{"compound": "Zr3ReOs2Sn3", "space_group": "P-62m", "method": "DFT-r2SCAN", "density [g/cm3]": 11.57, "E_compound − E_competing phases [meV atom⁻¹]": 69, "cohesive energy Ec [eV atom⁻¹]": 5.94, "DOS at the Fermi level [per eV per atom]": 0.41}
{"compound": "copper niobium sulfide (Cu3NbS4)", "space_group": "I-42m", "method": "DFT-r2SCAN", "average volume per atom [A^3/atom]": 18.7, "observed": "Cu3NbS4 (P-43m): volume 20.80 Å³/atom (294 K, diffraction)"}
{"compound": "Li4(BH4)Cl3", "space_group": "Cmc2_1", "method": "DFT-r2SCAN", "maximum electromechanical coupling coefficient k_t² [%]": 5.2, "piezoelectric coefficient e33 along the direction of its maximum [C m⁻²]": 0.32, "highest e31,f of a substrate-clamped film [C m⁻²]": 0.37, "maximum piezoelectric energy-harvesting FOM (e31,f)²/(ε_0ε_r) [GPa]": 2.4, "hydrostatic piezoelectric coefficient dh [pC/N]": 1.3, "minimum principal strain per unit electric field along the polar axis [pC/N]": -8.5}
{"compound": "ScIrHCl", "space_group": "Cmcm", "method": "r2SCAN+rVV10", "remark": "the magnetic order is undecided", "net magnetic moment μ [Bohr magnetons per atom]": 0.27}
{"compound": "Y2ZrO5", "space_group": "P-1", "method": "DFT-r2SCAN", "density [g/cm3]": 5.30, "cohesive energy Ec [eV atom⁻¹]": 7.32}
{"compound": "ScZnGeP", "space_group": "P4/nmm", "method": "DFT-PBEsol", "density [g/cm3]": 5.54, "DOS at the Fermi level [per eV per atom]": 0.30}
{"compound": "Na4Al3Si3O12(NO3)", "space_group": "Ccc2", "method": "DFT-r2SCAN", "calculated band gap Eg [eV]": 4.10}
{"compound": "In2TeSe2", "space_group": "I4_1md", "method": "r2SCAN+rVV10", "Fröhlich polaron coupling constant αe of conduction-band electrons": 0.65, "Fröhlich polaron binding energy for electrons [meV]": 12.6, "Fröhlich coupling constant for holes": 1.52, "large hole polaron binding energy [meV]": 30.1, "static dielectric constant used in the polaron calculation": 8.8, "average LO phonon energy [meV]": 19}
{"compound": "BaB2O3F2", "space_group": "P31m", "method": "DFT-r2SCAN", "average volume per atom [A^3/atom]": 10.9}
{"compound": "BiHgSbS4", "space_group": "Cm", "method": "r2SCAN+rVV10", "remark": "without LO-TO splitting", "ω_max(Γ) [1/cm]": 347}
{"compound": "NaSbO2", "space_group": "C2/c", "method": "DFT-HSE06", "calculated smallest direct band-gap energy Eg,dir [eV]": 2.24}
{"compound": "Zn3F7", "space_group": "Cmmm", "method": "DFT-PBEsol", "density [g/cm3]": 4.00, "DOS at the Fermi level [per eV per atom]": 0.29}
{"compound": "K3AgCl4", "space_group": "R3m", "method": "r2SCAN+rVV10", "density [g/cm3]": 2.61, "E_compound − E_competing phases [meV atom⁻¹]": 46, "cohesive energy Ec [eV atom⁻¹]": 3.24}
{"compound": "Ag2TiOF4", "space_group": "Pnma", "method": "r2SCAN+rVV10", "E_form [eV atom⁻¹]": -2.40}
{"compound": "TlTaCl6", "space_group": "C2/c", "method": "r2SCAN+rVV10", "maximum Brillouin figure of merit n⁷p²/(ρv) [10⁻⁹ m² s/kg]": 913.3, "pressure derivative of the average refractive index (dn/dP) [10⁻³ per GPa]": 62.98, "maximum stress-optic constant C [per TPa]": 66.66, "maximum acousto-optic figure of merit M2 for longitudinal waves [10⁻¹⁵ s³/kg]": 129.5}
{"compound": "TaNbSe", "space_group": "P4/nmm", "method": "r2SCAN+D4", "average volume per atom [A^3/atom]": 19.0}
{"compound": "ordered CsBr1.5Cl1.5", "space_group": "Pmc2_1", "method": "r2SCAN+rVV10", "pressure derivative of the average refractive index (dn/dP) [10⁻³ per GPa]": 60.83, "maximum stress-optic constant C [per TPa]": 178.4, "maximum acousto-optic figure of merit M2 for longitudinal waves [10⁻¹⁵ s³/kg]": 185.68, "maximum Brillouin figure of merit n⁷p²/(ρv) [10⁻⁹ m² s/kg]": 1788.2}
{"compound": "ZrCuBi", "space_group": "F-43m", "method": "DFT-PBE", "average volume per atom [A^3/atom]": 22.2}
{"compound": "Ba2SrSn2O7", "space_group": "I4/mmm", "method": "r2SCAN with independent particles and HSE06's gap", "high-frequency dielectric constant ε∞ in the independent-particle approximation": 3.73, "Abbe number": 35.9, "variation of the optical absorption onset with polarisation [eV]": 0.02, "α at λ = 589 nm [per μm]": 0.00}
{"compound": "Cs2CaH4", "space_group": "I4/mmm", "method": "DD-r2SCANH with spin-orbit coupling", "calculated band gap Eg [eV]": 5.51}
{"compound": "Tl2ThSnTe4", "space_group": "P2/c", "method": "r2SCAN+rVV10", "density [g/cm3]": 7.38, "E_compound − E_competing phases [meV atom⁻¹]": 2, "cohesive energy Ec [eV atom⁻¹]": 3.83}
{"compound": "2H-TaS2", "space_group": "P63/mmc", "method": "DFT-r2SCAN", "transport spin polarisation Pt (negative for minority spin) [%]": 0.0, "lowest plasma frequency ωp along any direction [eV]": 1.27, "largest principal value of the plasma frequency tensor [eV]": 3.66, "bulk resistivity times mean free path, ρ0λ [10⁻¹⁶ Ω m²]": 16.3, "ρ × λ (best axis) [10⁻¹⁶ Ω m²]": 11.5, "ρ0λ along the worst transport axis [10⁻¹⁶ Ω m²]": 98.6}
{"compound": "NaNbO2", "space_group": "P-6m2", "method": "r2SCAN+rVV10", "average volume per atom [A^3/atom]": 10.8, "observed": "NaNbO2 (P63/mmc): volume 11.01 Å³/atom (diffraction)"}
{"compound": "KCuP2Se5", "space_group": "P2_1/c", "method": "r2SCAN+rVV10", "effective mass of electrons [m_e]": 1.61}
{"compound": "Tl4Al3Ge3O12I", "space_group": "P-43n", "method": "DFT-r2SCAN", "net magnetic moment μ [Bohr magnetons per atom]": 0.00}
{"compound": "La4Sn3", "space_group": "I-43d", "method": "a learned potential, quasi-harmonic to first order, on a structure that the potential relaxed and DFT didn't", "αc (300 K, MLIP) [ppm/K]": 10.0}
{"compound": "Bi2Sb2Te2S", "space_group": "R-3m", "method": "r2SCAN+D4", "E_form [eV atom⁻¹]": -0.22}
{"compound": "Na2HfSe3", "space_group": "C2/m", "method": "r2SCAN+rVV10", "remark": "without LO-TO splitting", "ω_max(Γ) [1/cm]": 226}
{"compound": "KBi3O4I2", "space_group": "Cm", "method": "a fit to the RPA's screening (on r2SCAN's bands)", "reciprocal screening length [Å⁻¹]": 1.23}
{"compound": "thallium tetrachloroaluminate (TlAlCl4)", "space_group": "I4_1/a", "method": "DFT-r2SCAN", "net magnetic moment μ [Bohr magnetons per atom]": 0.00}
{"compound": "CsYSCl2", "space_group": "P4/mmm", "method": "r2SCAN+rVV10", "average volume per atom [A^3/atom]": 30.1}
{"compound": "sodium cyanide (NaCN)", "space_group": "Imm2", "method": "r2SCAN+rVV10, averaged at 300 K", "direction-averaged hole mass [m_e]": 4.29}